DFT results

* Tl2Ba4O9C (#8): r2SCAN shifted to the HSE06 gap refractive index at long wavelengths 1.97, electronic permittivity 3.89, refractive index at 589 nm 2.04, birefringence at long wavelengths 0.065, birefringence at 589 nm 0.057, Abbe number 18
* H3O5Tc (#1): r2SCAN+rVV10 shifted to the HSE06 gap refractive index at long wavelengths 1.96, electronic permittivity 3.84, refractive index at 589 nm 2.02, birefringence at long wavelengths 0.045, birefringence at 589 nm 0.050, Abbe number 21
* Pb2FrF5 (#139): r2SCAN+rVV10 shifted to the HSE06 gap refractive index at long wavelengths 1.82, electronic permittivity 3.31, refractive index at 589 nm 1.86, birefringence at long wavelengths 0.050, birefringence at 589 nm 0.057, Abbe number 30
* IrSbSe4 (#12): r2SCAN+rVV10 shifted to the HSE06 gap refractive index at long wavelengths 3.69, electronic permittivity 13.7, refractive index at 589 nm 4.27, birefringence at long wavelengths 0.497, birefringence at 589 nm 1.715, onset of direct absorption at 1 per μm 1.15 eV
* CaCsAsS4 (#11): r2SCAN+rVV10 shifted to the HSE06 gap refractive index at long wavelengths 2.10, electronic permittivity 4.42, refractive index at 589 nm 2.18, birefringence at long wavelengths 0.064, birefringence at 589 nm 0.083, Abbe number 17
* Sn2CeCsCl8 (#2): r2SCAN+U shifted to the HSE06 gap refractive index at long wavelengths 1.71, electronic permittivity 2.93, refractive index at 589 nm 1.74, birefringence at long wavelengths 0.059, birefringence at 589 nm 0.066, Abbe number 38
* tetragonal lead(II,IV) oxide: r2SCAN shifted to the HSE06 gap refractive index at long wavelengths 2.26, electronic permittivity 5.12, refractive index at 589 nm 2.47, birefringence at long wavelengths 0.008, birefringence at 589 nm 0.105, onset of direct absorption at 1 per μm 2.18 eV [measured: refractive index 2.42 (at 671 nm, mineralogical index in lithium light), size of the birefringence 0.01 (tetragonal, at 589 nm)]
* BaLi3NaB6O12 (#148): r2SCAN shifted to the HSE06 gap refractive index at long wavelengths 1.59, electronic permittivity 2.53, refractive index at 589 nm 1.60, birefringence at long wavelengths 0.007, birefringence at 589 nm 0.007, Abbe number 78
* Sn2Cd2SbP3 (#5): r2SCAN+rVV10 shifted to the HSE06 gap refractive index at long wavelengths 3.41, electronic permittivity 11.6, refractive index at 589 nm 4.36, birefringence at long wavelengths 0.097, birefringence at 589 nm 0.304, onset of direct absorption at 1 per μm 0.93 eV
* In3Ru (#136): r2SCAN shifted to the HSE06 gap refractive index at long wavelengths 4.37, electronic permittivity 19.1, refractive index at 589 nm 4.78, birefringence at long wavelengths 0.022, birefringence at 589 nm 1.222, onset of direct absorption at 1 per μm 1.14 eV
* Pa2CdO6 (#71): r2SCAN shifted to the HSE06 gap refractive index at long wavelengths 2.23, electronic permittivity 4.96, refractive index at 589 nm 2.29, birefringence at long wavelengths 0.052, birefringence at 589 nm 0.058, Abbe number 26
* FeAl2TeO8 (Cmmm): r2SCAN+U shifted to the HSE06 gap refractive index at long wavelengths 2.15, electronic permittivity 4.62, refractive index at 589 nm 2.24, birefringence at long wavelengths 0.270, birefringence at 589 nm 0.336, Abbe number 15
* RuKH2Cl8 (#2): r2SCAN+rVV10 shifted to the HSE06 gap refractive index at long wavelengths 2.18, electronic permittivity 4.77, refractive index at 589 nm 3.02, birefringence at long wavelengths 0.155, birefringence at 589 nm 0.746, onset of direct absorption at 1 per μm 1.95 eV
* MoWTe2Se2 (#156): r2SCAN shifted to the HSE06 gap with spin–orbit coupling refractive index at long wavelengths 3.71, electronic permittivity 13.8, refractive index at 589 nm 4.58, birefringence at long wavelengths 0.784, birefringence at 589 nm 1.274, onset of direct absorption at 1 per μm 1.47 eV
* FePbP2O7 (#14): r2SCAN+U shifted to the HSE06 gap refractive index at long wavelengths 1.80, electronic permittivity 3.25, refractive index at 589 nm 1.83, birefringence at long wavelengths 0.013, birefringence at 589 nm 0.015, Abbe number 42
* C10H16N2O4 (#4): r2SCAN+rVV10 shifted to the HSE06 gap refractive index at long wavelengths 1.65, electronic permittivity 2.71, refractive index at 589 nm 1.67, birefringence at long wavelengths 0.097, birefringence at 589 nm 0.108, Abbe number 33
* Sr2P2O7 (strontium pyrophosphate) (#12): r2SCAN shifted to the HSE06 gap refractive index at long wavelengths 1.59, electronic permittivity 2.53, refractive index at 589 nm 1.60, birefringence at long wavelengths 0.022, birefringence at 589 nm 0.023, Abbe number 78
* AuMgNaTe2 (#13): r2SCAN+rVV10 shifted to the HSE06 gap refractive index at long wavelengths 2.64, electronic permittivity 6.95, refractive index at 589 nm 2.95, birefringence at long wavelengths 0.293, birefringence at 589 nm 0.376, onset of direct absorption at 1 per μm 2.51 eV
* CdSrSbH (#156): r2SCAN shifted to the HSE06 gap refractive index at long wavelengths 3.05, electronic permittivity 9.33, refractive index at 589 nm 3.79, birefringence at long wavelengths 0.337, birefringence at 589 nm 0.716, onset of direct absorption at 1 per μm 1.94 eV
* Ag5LuBa2S6 (#12): r2SCAN shifted to the HSE06 gap refractive index at long wavelengths 2.51, electronic permittivity 6.28, refractive index at 589 nm 2.69, birefringence at long wavelengths 0.101, birefringence at 589 nm 0.111, onset of direct absorption at 1 per μm 2.54 eV
* β-K2SO4-type thallium selenate: r2SCAN shifted to the HSE06 gap refractive index at long wavelengths 1.97, electronic permittivity 3.89, refractive index at 589 nm 2.03, birefringence at long wavelengths 0.025, birefringence at 589 nm 0.029, Abbe number 25 [measured: refractive index 1.9493 (at 589 nm, least principal value)]
* CeCs2S3 (#63): r2SCAN+rVV10 shifted to the HSE06 gap refractive index at long wavelengths 2.11, electronic permittivity 4.45, refractive index at 589 nm 2.41, birefringence at long wavelengths 0.147, birefringence at 589 nm 0.353, onset of direct absorption at 1 per μm 2.32 eV
* IrSrLiH6 (#216): r2SCAN shifted to the HSE06 gap refractive index at long wavelengths 1.94, electronic permittivity 3.76, refractive index at 589 nm 1.98, Abbe number 32, onset of direct absorption at 1 per μm 5.19 eV, calculated onset above band gap 0.42 eV
* TlMnBr2Cl (P4/mmm): r2SCAN+U+rVV10 shifted to the HSE06 gap refractive index at long wavelengths 2.05, electronic permittivity 4.21, refractive index at 589 nm 2.12, birefringence at long wavelengths 0.001, birefringence at 589 nm 0.001, Abbe number 22